Computed values

Ca3CdO4 (I4/mmm) / r²SCAN (remark: without LO-TO splitting) / highest optical phonon frequency at Γ 394 cm-1
NaBi3S5 (C2/m) / r2SCAN+rVV10 (remark: without LO-TO splitting) / highest optical phonon frequency at Γ 271 cm-1
KLiLaTaO5 (P4/nmm) / r²SCAN (remark: without LO-TO splitting) / highest optical phonon frequency at Γ 840 cm-1
Ra6Hf5TiO18 (C2/m) / r²SCAN (remark: without LO-TO splitting) / highest optical phonon frequency at Γ 760 cm-1
TmBO3 (P-62c) / PBE0 (remark: without LO-TO splitting) / highest optical phonon frequency at Γ 1262 cm-1
AgBiS2 (R-3m) / r²SCAN (remark: without LO-TO splitting) / highest optical phonon frequency at Γ 253 cm-1
MoO3 (P63) / HSEsol (remark: without LO-TO splitting) / highest optical phonon frequency at Γ 1039 cm-1; vs experiment: MoO3 (orthorhombic alpha, Pnma): highest zone-centre phonon = 996 cm⁻¹ (300 K, micro-Raman)
Y3Ta2NbO12 (C2/c) / r²SCAN (remark: without LO-TO splitting) / highest optical phonon frequency at Γ 831 cm-1
Ra2LuTaO6 (Fm-3m) / PBE0 (remark: without LO-TO splitting) / highest optical phonon frequency at Γ 805 cm-1
ZrTi3O8 (P2/c) / HSE06 (remark: without LO-TO splitting) / highest optical phonon frequency at Γ 871 cm-1
KMgPO4·H2O (Pmn2_1) / r²SCAN (remark: without LO-TO splitting) / highest optical phonon frequency at Γ 3578 cm-1
NaBiS2 (R-3m) / r²SCAN (remark: without LO-TO splitting) / highest optical phonon frequency at Γ 257 cm-1
MgNiO2 (R-3m) / r2SCAN+U (remark: without LO-TO splitting) / highest optical phonon frequency at Γ 569 cm-1
Ca2Mg2(CN2)N2 (R-3m) / HSE06 (remark: without LO-TO splitting) / highest optical phonon frequency at Γ 2208 cm-1
K2AgAuS2 (C2/m) / r2SCANh (remark: without LO-TO splitting) / highest optical phonon frequency at Γ 338 cm-1
HfTiO4 (P21/c) / r²SCAN (remark: without LO-TO splitting) / highest optical phonon frequency at Γ 849 cm-1
Na5Mn2AlF12 (P2_1/c) / r2SCAN+U (remark: without LO-TO splitting) / highest optical phonon frequency at Γ 628 cm-1
GaVO4 (P2_12_12_1) / r²SCAN (remark: without LO-TO splitting) / highest optical phonon frequency at Γ 1013 cm-1
Rb6Mn2ZrO2F10 (I4/mmm) / PBEsol+U (remark: without LO-TO splitting) / highest optical phonon frequency at Γ 451 cm-1
LuCdF5 (R-3) / PBE0 (remark: without LO-TO splitting) / highest optical phonon frequency at Γ 531 cm-1
BaPbTi2O6 (I4mm) / r2SCANh (remark: without LO-TO splitting) / highest optical phonon frequency at Γ 826 cm-1
Sc2Si4O11 (C2) / r²SCAN (remark: without LO-TO splitting) / highest optical phonon frequency at Γ 1171 cm-1
Li3MgZrNb3W4O24 (Pmm2) / r²SCAN (remark: without LO-TO splitting) / highest optical phonon frequency at Γ 966 cm-1
GaWN3 (Cc) / r2SCANh (remark: without LO-TO splitting) / highest optical phonon frequency at Γ 1128 cm-1